DFT results

B3LYP run on GaAlIn2As2Sb2 [No. 6] finished: cell volume per atom = 29.9 Å3/atom
r2SCAN run on AuY [No. 63] finished: electrical resistivity at 300 K = 29.5 μΩ·cm
r2SCAN run on PdMoHf2 [No. 123] (remark: without LO-TO splitting) finished: highest phonon wavenumber at q = 0 (without LO–TO splitting) = 206 cm^-1
r2SCAN run on Cs2H2FBr3 [Fmm2] finished: cell volume per atom = 32.4 Å3/atom
HISS run on Hf2Se [P63/mmc] finished: cell volume per atom = 20.7 Å3/atom
PBEsol run on ZnGaYLa [No. 216], in the unit cell of LaYGaAl finished: λep = 0.550, 300 K electron mean free path = 4.640 nm
PBEsol run on rutile SnO2 [No. 136], +3% biaxial (100) strain at constant perpendicular cell length (remark: without LO-TO splitting) finished: highest phonon wavenumber at q = 0 (without LO–TO splitting) = 664 cm^-1; vs measured: unstrained SnO2 (rutile, P42/mnm): highest zone-centre phonon = 776 cm⁻¹ (single crystal, B2g, Raman)
PET-OMAD-S (machine-learned potential) run on YAgGa [P63/mmc] finished: arithmetic mean of the Voigt and Reuss shear moduli = 37.54 GPa, VRH Young's modulus = 96.70 GPa, Poisson's ratio (Hill) = 0.288, vL (polycrystal) = 4.179 km/s, polycrystalline transverse sound velocity = 2.280 km/s, Debye temperature from elastic constants = 276.9 K
PBEsol run on As2O3 [No. 43] (remark: without LO-TO splitting) finished: highest phonon wavenumber at q = 0 (without LO–TO splitting) = 788 cm^-1; vs measured: As2O3 (P21/c): highest zone-centre phonon = 814 cm⁻¹ (Raman)
PBEsol run on ZnSiN2 [No. 166] finished: harmonic mean of the directional hole effective masses = 0.666 m0, arithmetic mean of the Voigt and Reuss shear moduli = 125.8 GPa, VRH Young's modulus = 323.4 GPa, elastic stiffness coefficient c11 = 545.4 GPa, elastic stiffness coefficient c12 = 132.9 GPa
PBEsol+SOC run on Ga2PtRu [No. 123] finished: near-Fermi-level density of states (DOS, window half-width ≈ 0.2 eV) = 0.297 states/eV per atom
r2SCAN-L run on GaV [No. 65] finished: near-Fermi-level density of states (DOS, window half-width ≈ 0.2 eV) = 0.734 states/eV per atom, mean magnitude of the group velocity on the Fermi surface = 3.914 10⁵ m/s
PBEsol run on Ag2CdPt [No. 187] finished: near-Fermi-level density of states (DOS, window half-width ≈ 0.2 eV) = 0.370 states/eV per atom, mean magnitude of the group velocity on the Fermi surface = 8.720 10⁵ m/s, arithmetic mean of the Voigt and Reuss shear moduli = 40.81 GPa, VRH Young's modulus = 111.4 GPa, elastic stiffness coefficient c11 = 211.1 GPa, elastic stiffness coefficient c12 = 119.2 GPa
PBEsol run on Pt9NiMn2 [No. 164], +2.4% biaxial (0001) strain at constant perpendicular cell length finished: lowest zone-center optical phonon frequency (negative if imaginary) = 71.19 cm^-1
MS1 run on Mg4STe3 [No. 156] finished: electron band mass = 0.28 m0
optB88-vdW run on In2TeSe [P4mm] finished: E_f = -0.40 eV/atom
PBEsol run on Zn4AuPt3 [No. 123] finished: E_f = -0.48 eV/atom
PBEsol run on BiGaTeO6 [P312] (remark: without LO-TO splitting) finished: highest phonon wavenumber at q = 0 (without LO–TO splitting) = 676 cm^-1
r2SCAN run on wurtzite AlSb [No. 186] finished: theoretical VBM–CBM gap = 1.40 eV; vs measured: AlSb (phase not stated): band gap = 1.6 eV (indirect, approximate absorption edge, optical absorption)
PBEsol+D3 run on C3BrN [No. 11], P = 3 GPa (remark: without LO-TO splitting) finished: highest phonon wavenumber at q = 0 (without LO–TO splitting) = 2276 cm^-1
PBEsol run on Ir2NbTiCa [No. 119] finished: (ρλ)_ab = 18.61 10⁻¹⁶ Ω m², c-axis resistivity–mean free path product = 15.68 10⁻¹⁶ Ω m², Poisson's ratio (Hill) = 0.358, vL (polycrystal) = 4.732 km/s, polycrystalline transverse sound velocity = 2.226 km/s, Debye temperature from elastic constants = 276.5 K
r2SCAN run on Zn3MgSi4As8 [No. 1] finished: average electronic part of the relative permittivity = 10.19, orientationally averaged refractive index in the long-wavelength limit = 3.192
r2SCANh run on In4Na2I3Cl3 [No. 5] (remark: doubtful: it includes the strain energy of another functional's geometry) finished: alloy formation enthalpy from the Immm parent compounds NaIn2I3 and NaIn2Cl3 = -11.18 meV atom⁻¹
HSE06 run on AlB2P3 [No. 156], ε_[0001] = -0.75%, uniaxial finished: length of lattice vector a = 3.397 Å, c-axis length = 8.529 Å, ρ = 2.757 g cm⁻³, mean distance to the closest neighbouring atom = 2.016 Å, minimum first-shell coordination distance d_min of Al = 2.223 Å, longest Al bond length in the first coordination shell = 2.354 Å
HSE06 run on BeAu2SiTe4 [I-4] finished: theoretical VBM–CBM gap = 1.00 eV
PBEsol run on Ga4InSb5 [No. 44] finished: E_f = -0.10 eV/atom
r2SCAN+D3(BJ)-ATM run on Sc2MgGeO6 [No. 146] (remark: doubtful: it includes the strain energy of another functional's geometry) finished: E_f = -3.09 eV/atom
r2SCAN run on InNiCa2 [No. 123] finished: near-Fermi-level density of states (DOS, window half-width ≈ 0.4 eV) = 0.624 states/eV per atom, maximum zone-centre vibrational frequency of the computational cell = 208.8 cm^-1
r2SCAN run on zincblende BP, -2% equibiaxial strain in (110) finished: strain energy = 13.93 meV atom⁻¹, ⟨σ∥⟩ (tension positive) = -9.717 GPa
HSE06 run on Pb3Sn2Se2Te3 [No. 160] finished: theoretical direct band gap = 0.600 eV
HSE06 run on Th2NBiO [No. 156] (remark: doubtful: it includes the strain energy of another functional's geometry) finished: E_f = -2.10 eV/atom
N12 run on AlB2-type VB2 [P6/mmm] finished: near-Fermi-level density of states (DOS, window half-width ≈ 0.2 eV) = 0.420 states/eV per atom, mean magnitude of the group velocity on the Fermi surface = 4.612 10⁵ m/s